{"formula": "trigonal AlSiCN (11-20)", "sg": "P3m1", "case": "7.7 Å film", "xc": "WC", "remark": "doubtful: it includes the strain energy of another functional's geometry", "surface energy σ [J m-2]": 2.62}
{"formula": "monoclinic MnCuSrSe3", "sg": "P21/m", "case": "neutral manganese antisite on the copper site (Mn_{Cu}), 24-atom cell, from the pure elements", "xc": "r2SCAN+rVV10", "remark": "doubtful: it includes the strain energy of another functional's geometry", "E_form [eV]": -1.17}
{"formula": "LiO", "sg": "P42/mnm", "case": "K substituting for Li, 1 in 16", "xc": "HSE06", "energy of substitution [eV]": 1.95}
{"formula": "tetragonal Al2Ga2Yb (100)", "sg": "I4/mmm", "case": "8.3 Å film", "xc": "r²SCAN", "remark": "doubtful", "average nearest-neighbor distance [Å]": 2.665}
{"formula": "monoclinic GaAgP2S6", "sg": "C2", "case": "two-dimensional structure, 2 layers", "xc": "rVV10", "ionization energy [eV]": 5.93}
{"formula": "triclinic Nb5Ta2HfN8", "sg": "P1", "case": "neutral vacant nitrogen site (Va_{N}) (site 2 of 8), 32-atom cell, from the pure elements", "xc": "HSE06", "remark": "doubtful: it includes the strain energy of another functional's geometry", "E_form [eV]": 2.82}
{"formula": "tetragonal Cr4NiCoS8", "sg": "I-4m2", "xc": "PBEsol+DMFT", "maximum long-time d-shell magnetic moment in the paramagnetic phase [μB]": 2.775, "max. d-shell μ_inst [μB]": 3.102}
{"formula": "orthorhombic GaIn2Fe13", "sg": "Amm2", "xc": "PET-OMat-S (machine-learned potential)", "shear modulus (VRH average) [GPa]": 49.16, "aggregate Young's modulus Y (VRH) [GPa]": 130.4, "highest Γ-point phonon frequency of the simulation cell [1/cm]": 306.2, "Fe13Ga3–Fe13In3 mixing energy (Amm2 endmembers as reference) [meV atom⁻¹]": 14.08, "Poisson's ratio (Voigt–Reuss–Hill average)": 0.326, "isotropic aggregate VP [km s⁻¹]": 4.815}
{"formula": "α-PbO2-type SnO2", "sg": "Pbcn", "case": "Lu substituting for Sn, 12.5% Lu", "experiment": "SnO2 (Pbcn): band gap 3.74 eV (film, optical transmission)", "xc": "DD-RSH-CAM", "calculated maximum gap around the Fermi energy [eV]": 2.587, "calculated ε(lowest unoccupied) − ε(highest occupied) [eV]": 0.917, "total spin moment ms of the cell [μB]": 1, "largest on-site spin moment [μB]": 0.440}
{"formula": "tetragonal Sn2Ag2Au", "sg": "I4mm", "xc": "r²SCAN", "volume [Å³/atom]": 21.4}
{"formula": "monoclinic Ga2In5As7", "sg": "Cm", "case": "germanium at the gallium position (Ge_{Ga}) (site 1 of 2), 1 in 6", "xc": "r²SCAN", "remark": "doubtful", "energy of substitution [eV]": 1.14}
{"formula": "NiSi", "sg": "Pmmn", "case": "Co substituting for Ni, 1 in 16", "xc": "r²SCAN", "cell length a [Å]": 2.968, "unit-cell edge length b [Å]": 3.263, "c-axis length [Å]": 4.663, "average distance from the dopant site to its 6 nearest neighbors [Å]": 2.322, "lattice volume change on a per-atom basis [%]": -0.136}
{"formula": "monoclinic K2NH5", "sg": "Cm", "xc": "PBEsol", "theoretical density [g cm⁻³]": 1.329, "average nearest-neighbor distance [Å]": 1.643, "cell length a [Å]": 9.031, "unit-cell edge length b [Å]": 3.935, "c-axis length [Å]": 6.904, "interaxial angle β in the conventional cell [degrees]": 97.90}
{"formula": "hexagonal MoWSeTe3", "sg": "P-6m2", "case": "vanadium at the tungsten position (next to 6 Te), 1 in 6", "xc": "vdW-DF-cx", "remark": "doubtful: the moment doesn't fit the electron count, so bands are partly filled on this k-mesh", "total spin moment ms of the cell [μB]": 0.618, "largest on-site spin moment [μB]": 0.369}
{"formula": "CsTl3Cd2Ti2O8", "sg": "P-4", "xc": "MACE-MPA-0 (machine-learned potential)", "ΔEf [eV per atom]": -1.85}
{"formula": "tetragonal ZnCdS2", "sg": "P-4m2", "xc": "r2SCAN+SOC", "remark": "doubtful: it includes the strain energy of another functional's geometry", "ΔEf [eV per atom]": -0.89}